Compound	Symmetry	Case	Method	Remark	Result	experiment
Pt8Cu	I4/mmm	-	DFT-HSE06	-	volume per atom 15 Å3/atom	-
Cs1 O2 P1	P3_121, No. 152	-	DFT-HSE06	-	effective mass of electrons 3.75 m₀	-
titanium platinum nickel germanide (Ti3Pt2NiGe3)	P3m1, No. 156	-	DFT-r2SCAN	-	formation energy per atom -0.9 eV/atom	-
molybdenum nickel arsenide (MoNi9As2)	P4/mmm, No. 123	under biaxial strain of +2.4% in the (110) plane	DFT-r2SCAN	-	DOS within ~0.4 eV of EF 1.001 states/eV per atom; ΔE vs. the undeformed cell 12.01 meV atom⁻¹; average in-plane normal stress (+ tensile, − compressive) 7.238 GPa	-
lead copper oxide (PbCu3O4)	Pc, No. 7	-	DFT-r2SCAN	doubtful: it includes the strain energy of another functional's geometry	formation energy per atom -0.6 eV/atom	-
Cd3 Ge1 S3 Te1	Amm2, No. 38	-4.5% (001) biaxial strain, out-of-plane dimension fixed	DFT-HSE06	-	calculated Eg 1.6 eV	-
Sc2MnAgC	P4/mmm	-	MACE-MPA-0 (machine-learned potential)	-	formation energy per atom -0.3 eV/atom	-
cesium manganese iron oxide (CsMnFeO6)	P-31m, No. 162	-	DFT-r2SCAN	not the ground state	volume per atom 15 Å3/atom	-
HfSn3S6Se2	C2	-	DFT-PBEsol	-	mean distance between the hafnium site and the 6 closest atoms 2.597 Å	-
iron vanadium indium nitride (FeV2InN)	P4/mmm, No. 123	cell parameters taken from FeCo2InN	AM05	-	net magnetization 0.3 μ_B/atom	-
gallium bismuth selenide (Ga2Bi2Se5)	P-3m1, No. 164	-	HSEsol	-	DOS within ~0.2 eV of EF 0.110 states/eV per atom	-
Pt-Pd compound Pt3Pd5	I-4m2, No. 119	-	DFT-HSE06	-	DOS within ~0.2 eV of EF 1.095 states/eV per atom	-
yttrium tin telluride (Y4SnTe4)	C2/m, No. 12	-	DFT (LDA)	doubtful: it includes the strain energy of another functional's geometry	formation energy per atom -1.3 eV/atom	-
tin sulfide (Sn6S5)	C2/m, No. 12	+1.6% strain applied along the [001] axis	CHGNet 0.3.0 (machine-learned potential)	doubtful: it relaxed to a cell whose proportions differ from the given one's by over 8%	volume per atom 26 Å3/atom	-
SrPtH4	Immm	+2.25% shear strain between [001] and [100]	DFT-HSE06	-	calculated minimum vertical band gap 2.942 eV; orientationally averaged effective hole mass (harmonic average) 0.577 m₀; ΔE vs. the undeformed cell 0.233 meV atom⁻¹; tangential stress 0.268 GPa	-
Hf-Nb-Mn compound Hf2NbMn3	R-3m, No. 166	-	DFT-PBEsol	-	net magnetization 0.3 μ_B/atom	-
lutetium silver molybdenum oxide (LuAgMo2O8)	P-3m1, No. 164	at 5 GPa	PET-OMat-S (machine-learned potential)	-	volume per atom 16 Å3/atom	-
Sr-Pt-Au-Sn compound Sr2Pt3AuSn4	P-4m2, No. 115	-	DFT-r2SCAN	doubtful	DOS within ~0.2 eV of EF 0.385 states/eV per atom	-
epsilon-Co	P4_132, No. 213	-3.6% (001) biaxial strain, out-of-plane dimension fixed	HISS	-	calculated Eg 0.0 eV	unstrained Co (P63/mmc): band gap = 0 eV (a metal, no gap)
Ba-In compound BaIn	P-1, No. 2	-	SevenNet-0 (machine-learned potential)	-	volume per atom 40 Å3/atom	-
hafnium aluminum nitride (HfAlN)	P4/nmm, No. 129	-	DFT (LDA)	-	DOS within ~0.2 eV of EF 0.301 states/eV per atom	-
Ti-Co-Cu compound TiCoCu	I4mm, No. 107	at 2.5 GPa	DFT-r2SCAN	-	ΔV/V0 -1.505 %	-
B2 CoGa	Pm-3m	-0.75% biaxial strain in the (111) plane	DFT-r2SCAN	-	a-axis lattice constant 2.835 Å; density 9.378 g/cm^3; average nearest-neighbour interatomic distance 2.448 Å; d_min(Ga–first shell) 2.448 Å; longest Ga–neighbour distance in the first coordination sphere 2.476 Å; strain along the (111) plane normal 0.526 %	unstrained CoGa (CsCl type, Pm-3m): a = 2.88 Å
C2 N2 S3	Pnma, No. 62	-	rVV10	-	calculated Eg 2.2 eV	-